Computed values

| Compound | Symmetry | System | Theory | Remark | Result | experimental value |
|---|---|---|---|---|---|---|
| Ni2AgIn | P-6m2 | - | PBEsol | - | density of electronic states g(E) within roughly 0.4 eV on either side of the Fermi level 0.964 states/eV per atom | - |
| ordered Mg0.5Zn0.5O | P6_3mc | neutral vacant O site (next to 3 Mg and 1 Zn), 32-atom supercell | HSE06 | - | calculated max. energy gap near E_F 2.264 eV; calculated gap between the highest occupied and lowest unoccupied levels 2.264 eV | Mg0.5Zn0.5O (alloy, P63mc): band gap = 4.5 eV (film) |
| Ru7Co | P-6m2 | - | MACE-MPA-0 (machine-learned potential) | without LO-TO splitting | highest optical phonon frequency at Γ 247 cm⁻¹ | - |
| WFe2Ni | I-4m2 | (100) surface plane, 5.4 Å thick | r²SCAN | - | total magnetic moment per atom 1.20 μB per atom | - |
| BaHfSe3 | Cmcm | - | MACE-MPA-0 (machine-learned potential) | - | isotropic shear modulus μ (Hill approximation) 21.28 GPa; Hill-averaged Young's modulus 54.32 GPa; polycrystalline Poisson's ratio ν (Hill average) 0.276; v_L (polycrystal) 3.357 km s⁻¹; transverse wave speed c_T in a polycrystalline solid 1.867 km s⁻¹; elastic-constant Debye temperature T_D 199.1 K | - |
| Nb2RuTe4 | C2/m | - | PBEsol | - | E_form -0.35 eV/atom | - |
| Ta3W5C3N5 | Pm | neutral N vacancy (site 4 of 5), 32-atom cell, from the pure elements | TM | doubtful: it includes the strain energy of another functional's geometry | E_f 0.68 eV | - |
| Mo4SSeTe6 | P1 | - | DD-r2SCANH | - | calculated max. energy gap near E_F 0.714 eV; calculated gap between the highest occupied and lowest unoccupied levels 0.714 eV | - |
| CoPt3Cu4 | C2 | - | r²SCAN | - | average volume per atom 13.1 Å3/atom | - |
| TiHf5NbC7 | Cm | B atom occupying a C lattice site (site 2 of 7), 1 of 21 replaced | PBEsol | - | density of electronic states g(E) within roughly 0.4 eV on either side of the Fermi level 0.196 states/eV per atom | - |
| U3ReO12 | Im-3m | - | PBEsol+U | - | total magnetic moment per atom 0.06 μB per atom | - |
| PdAg3 | P6_3/mmc | (10-10) surface plane, 9.8 Å thick | EAM (force field) | - | surface energy σ 1.03 J/m² | - |
| Pb2HfZr5O14 | Pm | - | PBEsol | - | calculated E_gap 3.01 eV | - |
| ScAu8Ga2 | C2/m | (001) surface plane, 13.0 Å thick | HSE06 | - | calculated E_gap 0.00 eV | - |
| PdZrAs2 | P4/nmm | (100) surface plane, 7.7 Å thick | optB88-vdW | doubtful: it includes the strain energy of another functional's geometry | surface energy σ 1.33 J/m² | - |
| ZrNi5As | P4/mmm | - | PBEsol | - | density of electronic states g(E) within roughly 0.4 eV on either side of the Fermi level 0.430 states/eV per atom | - |
| Sc4ZrRu5 | P4/mmm | (110) surface plane, 4.5 Å thick | PBEsol | - | density of electronic states g(E) within roughly 0.2 eV on either side of the Fermi level 1.067 states/eV per atom | - |
| FeCo2Pt | P4mm | (110) surface plane, 7.4 Å thick | PET-OMat-S (machine-learned potential) | - | surface energy σ 2.26 J/m² | - |
| Sc5SbTe5 | P-1 | neutral Te-on-Sc antisite (site 2 of 3), 33-atom cell | PBEsol | - | density of electronic states g(E) within roughly 0.4 eV on either side of the Fermi level 0.328 states/eV per atom | - |
| Heusler NbRu2Al | - | Li atom occupying an Al lattice site, 1 of 8 replaced | r²SCAN | - | density of electronic states g(E) within roughly 0.4 eV on either side of the Fermi level 0.350 states/eV per atom | - |
| InAl4P4As | R3m | (11-20) surface plane, 5.9 Å thick | r²SCAN | - | surface energy σ 0.96 J/m² | - |
| Fe2MnGeN | I4/mcm | - | SevenNet-0 (machine-learned potential) | - | isotropic shear modulus μ (Hill approximation) 38.19 GPa; Hill-averaged Young's modulus 104.5 GPa; elastic stiffness coefficient c11 194.4 GPa; elastic stiffness coefficient c12 124.1 GPa; elastic stiffness coefficient c13 75.36 GPa; elastic stiffness coefficient c33 245.2 GPa | - |
| ordered Mg0.25Zn0.75S | Cm | (010) surface plane, 9.6 Å thick | SG4 | doubtful: it includes the strain energy of another functional's geometry | surface energy σ 0.44 J/m² | - |
| PuCl3 | P6_3/m | neutral vacant Pu site, 24-atom supercell, Cl-rich conditions | r²SCAN | doubtful: it includes the strain energy of another functional's geometry | E_f -2.77 eV | - |
| Mg4Rh7As6 | Im-3m | - | HSE06 | - | density of electronic states g(E) within roughly 0.4 eV on either side of the Fermi level 0.265 states/eV per atom | - |
| Al2NP | Pmn2_1 | neutral native N interstitial, vs. pure elements, 32 atoms/cell | r2SCAN+rVV10 | doubtful: it includes the strain energy of another functional's geometry | E_f 0.41 eV | - |
| ordered PbSe0.625Te0.375 | R-3m | - | HSEsol+SOC | - | calculated gap between the highest occupied and lowest unoccupied levels 0.169 eV | - |
| TaNb2Mo3 | Pmma | - | r²SCAN | - | E_form -0.09 eV/atom | - |
| Y2Sc4InGaC2 | I4/mmm | - | r²SCAN | - | calculated density 4.700 g/cm3; average nearest-neighbour interatomic distance 2.491 angstrom; lattice parameter a 6.432 angstrom; unit-cell parameter c 9.670 angstrom; mean interatomic distance between indium and its 12 nearest neighbouring atoms 3.285 angstrom; mean interatomic distance between gallium and its 12 nearest neighbouring atoms 3.285 angstrom | - |
| Pd2Ge | P31m | - | WC | - | density of electronic states g(E) within roughly 0.4 eV on either side of the Fermi level 0.240 states/eV per atom | - |
| Sb2Se2Te | R3m | Ge substituting for Te, 1 in 7 | HSE06+D3(BJ) | doubtful: it includes the strain energy of another functional's geometry | energy of substitution 1.43 eV | - |
| Zr3SnTe8 | P6_3mc | neutral Sn on the Te site (site 4 of 4), 24-atom supercell | PBEsol | - | density of electronic states g(E) within roughly 0.4 eV on either side of the Fermi level 0.451 states/eV per atom | - |